{"formula": "cubic Rb2RuBr6", "sg": "Fm-3m", "xc": "PBEsol+SOC", "magnetization M [μB/atom]": 0.22}
{"formula": "cubic ordered Hf0.75Ti0.25C", "sg": "Pm-3m", "xc": "HSE06", "heat of formation [eV/atom]": -0.99}
{"formula": "orthorhombic Zn2SiO4", "sg": "Pbam", "xc": "PET-MAD-S 1.6+D3(BJ) (machine-learned potential)", "remark": "without LO-TO splitting", "ω_max(Γ) [1/cm]": 842}
{"formula": "orthorhombic YBiO2Se", "sg": "Cmcm", "xc": "LDA", "remark": "doubtful: it includes the strain energy of another functional's geometry", "heat of formation [eV/atom]": -2.28}
{"formula": "cubic SrF2", "case": "+4.5% shear deformation between [001] and [110]", "xc": "PET-MAD-S 1.6 (machine-learned potential)", "average κL at 300 K [W m⁻¹ K⁻¹]": 7.810, "Tr(κL)/3 at 300 K with zero isotopic mass variance [W m⁻¹ K⁻¹]": 7.821, "experiment": "unstrained SrF2 (Fm-3m): thermal conductivity 8 W/(m K) (295 K)"}
{"formula": "monoclinic CsRb2Ir3Se6", "sg": "Cm", "case": "keeping the CsRb2Ir3S6 lattice", "xc": "HSE06", "calculated minimum direct band gap [eV]": 2.139}
{"formula": "hexagonal AgLa2C3O9F", "sg": "P-6m2", "xc": "PBEsol", "static k value": 11.7}
{"formula": "monoclinic SrBiS2Cl", "sg": "C2/m", "xc": "optB88-vdW", "calculated minimum direct band gap [eV]": 2.068}
{"formula": "trigonal CuAu2BiIn", "sg": "P3m1", "xc": "HSE06", "electronic density of states near the Fermi level (within about 0.2 eV) [states/eV per atom]": 0.299, "C11 [GPa]": 107.0, "C12 [GPa]": 81.98, "C13 [GPa]": 63.49, "C33 [GPa]": 109.5, "C44 [GPa]": 11.30}
{"formula": "orthorhombic LaCoAgSi2", "sg": "F222", "xc": "mBEEF", "magnetization M [μB/atom]": 0.32}
{"formula": "rhombohedral YInSTe", "sg": "R3m", "xc": "PBEsol", "me* [m_e]": 0.63}
{"formula": "trigonal Hf2ZrSe2Te4", "sg": "P3m1", "case": "-1.6% strain applied along the [11-20] axis", "xc": "rVV10", "atomic volume [Å^3/atom]": 29.3}
{"formula": "rhombohedral RbBrF2", "sg": "R-3m", "case": "-0.75% equibiaxial strain in (0001)", "xc": "vdW-DF3-opt1", "remark": "without LO-TO splitting", "ω_max(Γ) [1/cm]": 452}
{"formula": "cubic K3SbTe4", "sg": "I-43m", "xc": "r²SCAN", "me* [m_e]": 0.45}
{"formula": "SrCaF2", "sg": "R-3m", "xc": "vdW-DF3-opt2", "remark": "without LO-TO splitting", "ω_max(Γ) [1/cm]": 314}
{"formula": "orthorhombic ordered In0.5Ga0.5S", "sg": "Pmn2_1", "xc": "LDA", "shear sound speed (polycrystalline) [km s⁻¹]": 2.366, "Debye temperature (elastic) [K]": 286.1}